Simulation summary

tetragonal NiCuIn$_4$ (space group I422, No. 97); PBE; lowest optical phonon frequency at Γ (imaginary shown as negative): 82.68 1/cm
tetragonal Sr$_2$PbZrO$_6$ (space group P4/mmm, No. 123); MACE-MPA-0 (machine-learned potential) (remark: without LO-TO splitting); ω$_{max}$(Γ): 701 1/cm
trigonal Ga$_4$Te$_2$SeS (space group P3m1, No. 156); r²SCAN+D3(BJ); directionally averaged hole effective mass (harmonic mean): 0.212 m₀
cubic BaTiO3 (space group Pm-3m); AM05 (remark: doubtful); directionally averaged hole effective mass (harmonic mean): 1.116 m₀
monoclinic AsP$_3$ (space group Cm, No. 8); r²SCAN (remark: doubtful: it includes the strain energy of another functional's geometry); E$_f$: 0.04 eV/atom
orthorhombic Pb$_2$HfZrO$_6$ (space group Pmm2, No. 25), using the Pb$_2$HfTiO$_6$ cell parameters; PBEsol; mean NN distance: 2.097 Å; ⟨d$_{NN}$⟩ (Zr site, 5-fold coordination): 2.018 Å
trigonal Mg$_3$CdZn$_2$Se$_6$ (space group P3m1, No. 156), [1$\bar{1}$00], [0001] shear strain component = +1.12%; HSE06@PBE; calculated band gap E$_g$: 2.05 eV
orthorhombic Rh$_2$Sn (space group Pnma, No. 62), -1% [010] uniaxial strain; r²SCAN; average volume per atom: 15.8 A^3/atom; vs lab value: unstrained Rh2Sn (Pnma): volume = 15.94 Å³/atom (diffraction)
Pb$_2$Sn$_2$I$_7$Br, free-standing 2D crystal, in-plane ε$_{xx}$ = ε$_{yy}$ = +2%; PBEsol (remark: doubtful); E$_{vac}$ − E$_{VBM}$: 6.08 eV
monoclinic HfTaTiSi$_6$ (space group P2, No. 3); PBEsol; ρ: 7.229 g/cc; mean NN distance: 2.580 Å; cell parameter a: 4.777 Å; lattice constant b: 6.648 Å; c lattice constant: 4.792 Å; interaxial angle β in the conventional cell: 119.7 °
trigonal CdZnSSe (space group P3m1, No. 156), -1.6% [0001] uniaxial strain; r²SCAN (remark: without LO-TO splitting); ω$_{max}$(Γ): 286 1/cm
ScGe2SbTe5 (space group P3m1), -1.5% biaxial strain in the (0001) plane; rev-vdW-DF2; cell parameter a: 4.150 Å; c lattice constant: 17.27 Å; ρ: 6.123 g/cc; mean NN distance: 2.916 Å; smallest first-neighbour distance of tellurium: 2.874 Å; distance from Te to its farthest first-shell neighbor: 3.256 Å